DFT results

compound, space group, case, theory, remark, calculated bandgap [eV], measured
1T-hafnium disulfide, "P3̄m1, #164", "(0001) biaxial strain, ε = +1.6%", rSCAN, -, 1.0, unstrained HfS2 (P-3m1): band gap 2.0 eV (indirect)
Rb₃Cl₂Br, "P3̄m1, #164", -, PBE0@PBE, -, 6.4, -
WMoTe4, P-6m2, at 2 GPa, optB88-vdW, -, 0.6, -
Na₃SbS₄ (sodium thioantimonate), "I4̄3m, #217", uniaxial strain ε = +2% along [111], DFT (PBEsol), -, 1.8, -
W₄MoN₅, "P6̄m2, #187", uniaxial strain ε = +2% along [0001], revPBE, -, 0.0, -
PbTiO3, R32, on the lattice of PbSnO3, DFT-LDA, -, 0.7, -
LaTi₂TaO₈, "I4̄m2, #119", -, PBEsol+U, -, 2.7, -
GaAlO₃, "R32, #155", -, PBE0, -, 6.3, "GaAlO3 (alloy, R-3c): band gap 6.45 eV (film, XPS energy-loss onset)"
SnSiO₄, "P2, #3", "(001) biaxial strain, ε = -2%", HSE03, -, 4.2, -
O3-type sodium cobalt oxide, -, "[11̄00] axis strained by +2.4%, remaining dimensions unchanged", hybrid DFT (HSE06), -, 3.9, -
rock-salt zinc oxide, -, "(001) biaxial strain, ε = -0.5%", GW (G0W0@PBE), -, 2.1, unstrained ZnO (P63mc): band gap 3.37 eV (300 K)
Cs₂SnSe₃, "C2/m, #12", -, MS2, -, 2.3, -
CdNiCl₄, "C2/m, #12", -, PBE0, -, 5.1, -
MgZnSSe, "P3m1, #156", under an applied pressure of 3 GPa, GLLB-SC, -, 3.6, -
HfTi₃O₈, "P2/m, #10", "(001) biaxial strain, ε = -1%", GFN1-xTB (tight binding), -, 1.5, -
Y3Ag4, R-3, -, DFT (PBEsol), -, 0.0, -
SnO (tin monoxide), -, nanosheet, DFT (PBE), -, 3.0, -
NbWMo2S8, Pmm2, -, rev-vdW-DF2, -, 0.0, -
α-sodium hydroxide, "Cmcm, #63", -, HSE06@PBE, -, 4.6, -
GaAs (gallium arsenide), -, -, DFT (PBEsol), -, 0.4, "band gap 1.42 eV (zincblende, 300 K, spectroscopic ellipsometry)"
NbMoPt₆, "P6̄m2, #187", uniaxial strain ε = -1% along [0001], optB88-vdW, -, 0.0, -
2H-copper aluminum oxide, -, -, GW (G0W0@PBE), -, 3.0, -
InGe, F-43m, -, DFT-LDA, -, 0.0, -
MoSTe, -, "nanosheet, -2% uniaxial strain along the shortest lattice vector", PBEsol+D3(BJ), -, 1.2, -
HfSSe, "P3m1, #156", -, PBE+D3(BJ), -, 0.6, -
Hf₂Ti₃O₁₀, "C2/m, #12", -, DFT (PBEsol), -, 1.4, -
CoGa₄, "Im3̄m, #229", -, DFT (r2SCAN), -, 0.0, -
AuScSn₂O₆, "Pmm2, #25", under an applied pressure of 10 GPa, WC, doubtful: the gap is so narrow that the bands may be crossed or inverted, 0.1, -
TiSiS2, Pmm2, +1% uniaxial strain along [100], PBE+D3(BJ), -, 0.0, -
GeSbSe, "Pnna, #52", "(001) biaxial strain, ε = -0.75%", PBE+D3(BJ), -, 0.9, -
RuNi5Cu2Al8, Cmmm, -, DFT (PBEsol), -, 0.0, -
HfTiMoN3, I4mm, -, DFT (PBEsol), -, 0.0, -